Computed values

## In5GaAlAs7 [No. 160]
PET-MAD-S 1.6 (machine-learned potential) results
cell volume per atom: 21.7 Å^3/atom

## Cr3Si-type Nb3Si, under biaxial strain of +2.4% in the (111) plane
hybrid DFT (HSE06) results
density of states within about 0.2 eV of the Fermi energy: 0.908 states/eV per atom

## Co4AgPd [No. 123]
PET-OMat-S (machine-learned potential) results
bulk modulus K: 149 GPa

## ordered Sn0.625Ge0.375O [No. 99], under biaxial strain of +2.4% in the (001) plane
LAK results
electron effective mass: 0.29 m_e

## In2Al5As4P3 [No. 160]
N12 results
calculated band gap E_g: 0.98 eV

## WC [P4/nmm], +2.25% biaxial strain in the (100) plane, other dimensions held
DFT (LDA) results
density of states within about 0.2 eV of the Fermi energy: 0.506 states/eV per atom
Fermi velocity averaged over the Fermi surface: 6.895 10⁵ m/s

## Fe3Co [No. 10]
LDA (VWN) results
density of states within about 0.2 eV of the Fermi energy: 0.852 states/eV per atom
Fermi velocity averaged over the Fermi surface: 3.197 10⁵ m/s
spin polarization around the Fermi energy: -5.96 %
maximum site-projected spin moment: 2.420 μB

## LaCoIn4 [No. 63]
SG4 results
density of states within about 0.4 eV of the Fermi energy: 0.525 states/eV per atom

## InGaS3 [Cmc21], +2.4% biaxial strain in the (010) plane
HSE06+D3(BJ) results
calculated band gap E_g: 2.44 eV
expt.: unstrained InGaS3 (P61): band gap = 2.73 eV (imaging spectroscopic ellipsometry)

## Mg5MnS6 [No. 12]
HSE12s results
calculated band gap E_g: 3.17 eV

## HfTiMoPd [P4mm], +1.2% biaxial strain in the (001) plane
DFT (r2SCAN) results
lattice strain perpendicular to the (001) planes: -0.891 %

## Mg6Cd2Zn4Te3Se9 [No. 6]
PET-OMat-S (machine-learned potential) results
minimum optical phonon frequency ω_min at the Γ point (imaginary modes negative): 22.98 1/cm

## Sc3Co2Zn [P4/mmm], spins ferromagnetic
DFT (r2SCAN) results
E_f: -0.38 eV per atom

## CdGaSbS [No. 160], under biaxial strain of +1.5% in the (11-20) plane
DFT-PBEsol results
elastic strain energy: 3.549 meV atom⁻¹
mean in-plane stress (negative in compression): 1.557 GPa

## C4H3BrN2 [No. 14], pressure: 2 GPa
r2SCAN+D4 results
calculated minimum direct energy gap: 3.495 eV

## rock-salt uranium monoarsenide
DFT-PBEsol results
E_f: -0.57 eV per atom
expt.: formation enthalpy = -234.3 kJ/mol (298 K)

## face-centered cubic argon, pressure: 1.5 GPa
r2SCAN+D3(BJ) results
electron effective mass: 0.51 m_e
expt.: Ar (solid, Fm-3m) at ambient pressure: electron mass = 0.45 m_e (from Wannier series of methyl iodide impurity, impurity absorption spectra)

## WSnSSe2Te [No. 156]
hybrid DFT (HSE06) results
remark: doubtful: it includes the strain energy of another functional's geometry
E_f: -0.15 eV per atom

## TiPtAl2 [No. 123]
DFT-PBEsol results
calculated band gap E_g: 0.00 eV

## CuCd2ScTe4 [No. 121], in the CuCd2GaTe4 lattice
DFT (LDA) results
calculated minimum direct energy gap: 1.407 eV

## Pb2FeH6 [No. 225]
DFT (LDA) results
remark: without LO-TO splitting
highest optical phonon frequency at Γ: 1654 1/cm

## W2TiO6 [No. 187]
LAK results
remark: doubtful: it includes the strain energy of another functional's geometry
E_f: -2.27 eV per atom

## Ca2IrBiO6 [No. 148]
DFT (r2SCAN) results
density of states within about 0.2 eV of the Fermi energy: 0.572 states/eV per atom
Voigt–Reuss–Hill shear modulus: 51.01 GPa
VRH-averaged elastic modulus E: 134.3 GPa
Poisson's ratio (Voigt–Reuss–Hill average): 0.317
longitudinal wave velocity of the polycrystalline aggregate: 5.157 km/s
polycrystalline transverse sound velocity: 2.672 km/s

## Ba3MnO4 [No. 167]
PET-OMat-S (machine-learned potential) results
Voigt–Reuss–Hill shear modulus: 28.61 GPa
VRH-averaged elastic modulus E: 74.94 GPa
second-order elastic constant C11: 113.3 GPa
second-order elastic constant C12: 52.48 GPa
second-order elastic constant C13: 44.82 GPa
second-order elastic constant C33: 86.75 GPa

## YbLa2O4I [No. 123]
SCAN results
remark: doubtful: it includes the strain energy of another functional's geometry
E_f: -3.15 eV per atom

## Mo2Au [I4/mmm]
DFT (r2SCAN) results
E_f: 0.28 eV per atom

## SrCuCrS3 [No. 11], ↑↓↑↓ spin order
vdW-DF2 results
maximum site-projected spin moment: 2.842 μB
energy relative to the ferromagnetically initialized state: 9.265 meV per Cr atom

## Ba2TcSe4 [I4/mmm], +2.4% biaxial strain in the (100) plane
DFT (r2SCAN) results
unit-cell edge length c: 17.18 angstrom
calculated density: 5.644 g cm⁻³
average distance from each atom to its closest neighbor: 2.769 angstrom
shortest center-to-vertex distance in the Tc coordination polyhedron: 2.376 angstrom
maximum distance from Tc to its first-shell neighbors: 2.755 angstrom
lattice strain perpendicular to the (100) planes: -1.921 %

## Ti4GaAlN2 [P-6m2]
DFT (r2SCAN) results
E_f: -1.33 eV per atom

## ordered Hf0.5Zr0.5NiAuAl [No. 156]
DFT (r2SCAN) results
cell volume per atom: 16.3 Å^3/atom

## Hg4AgAl3 [No. 123]
optB86b-vdW results
E_f: 0.14 eV per atom

## WTi2Si2C5 [No. 160]
DFT-PBEsol results
calculated band gap E_g: 0.00 eV